DFT results

Q: What does r²SCAN+rVV10 give for 2H-GeSi?
A: The volume is 21.1 Å³ per atom.

Q: What does r²SCAN+rVV10 give for Th2OsH3O2 [Immm]?
A: The volume is 12.2 Å³ per atom.

Q: What does r²SCAN+U+rVV10 give for monoclinic ThCl4 [P2_1/c, No. 14] (spin polarization neglected)?
A: The volume is 28.2 Å³ per atom.
As measured, ThCl4 (I41/amd) has a volume of 26.98 Å³/atom (diffraction).

Task: estimate the r²SCAN result for monoclinic Mn6N [C2/m, No. 12].
Answer: volume 13.2 Å³ per atom

Task: estimate the r²SCAN result for tetragonal Cu5Co3 [P4/nmm, No. 129].
Answer: volume 11.2 Å³ per atom

Q: What does r²SCAN give for tetragonal ZrGaO4 [I4/mcm, No. 140]?
A: The volume is 10.7 Å³ per atom.

Q: What does HSEsol give for Cs3W2Br9 [P63/mmc]?
A: The volume is 33.1 Å³ per atom.

Task: estimate the r²SCAN result for Cr6B [Cmcm].
Answer: volume 11.5 Å³ per atom

Q: What does r²SCAN+rVV10 give for monoclinic GaPdF7 [P2_1/c, No. 14]?
A: The volume is 11.6 Å³ per atom.

Task: estimate the HSEsol result for trigonal Mg2BaSb2 [P-3m1, No. 164].
Answer: volume 31.6 Å³ per atom
Measurements on it find a volume of 31.92 Å³/atom (diffraction).

Task: estimate the r²SCAN result for monoclinic Ta3TiC [P2_1/m, No. 11].
Answer: volume 15.1 Å³ per atom

Q: What does r²SCAN give for cubic Re4BaO12 [Im-3m, No. 229]?
A: The volume is 13.1 Å³ per atom.

Q: What does r²SCAN give for Zr2VSi [P4/nmm]?
A: The volume is 18.0 Å³ per atom.

Q: What does r²SCAN+U give for monoclinic AlFeMn4Li2O8 [Cc, No. 9]?
A: The volume is 12.0 Å³ per atom.

Q: What does r²SCAN+U give for monoclinic Co2Zn5O8 [Cm, No. 8]?
A: The volume is 11.3 Å³ per atom.

Task: estimate the r²SCAN result for rhombohedral Mn3LaC [R-3m, No. 166].
Answer: volume 15.5 Å³ per atom

Q: What does r²SCAN+rVV10 give for tetragonal Bi4Ag2PdLa2 [P4mm, No. 99]?
A: The volume is 26.7 Å³ per atom.

Task: estimate the r²SCAN+rVV10 result for rhombohedral HfIn2GeTe6 [R3, No. 146].
Answer: volume 32.3 Å³ per atom

Task: estimate the r²SCAN result for Ba5GeN2 [P-62c].
Answer: volume 33.5 Å³ per atom

Q: What does r²SCAN give for tetragonal TiSi3 [I4/mmm, No. 139]?
A: The volume is 13.8 Å³ per atom.

Task: estimate the r²SCAN result for monoclinic Zr3MnN5 [P2_1/m, No. 11].
Answer: volume 11.7 Å³ per atom

Q: What does r²SCAN+rVV10 give for tetragonal InFeBiTe4 [P4/nmm, No. 129]?
A: The volume is 31.2 Å³ per atom.

Q: What does r²SCAN give for tetragonal RuTi2O [P4/nmm, No. 129]?
A: The volume is 13.0 Å³ per atom.

Task: estimate the r²SCAN+U result for triclinic Mg3V4P6O24 [P-1, No. 2].
Answer: volume 11.0 Å³ per atom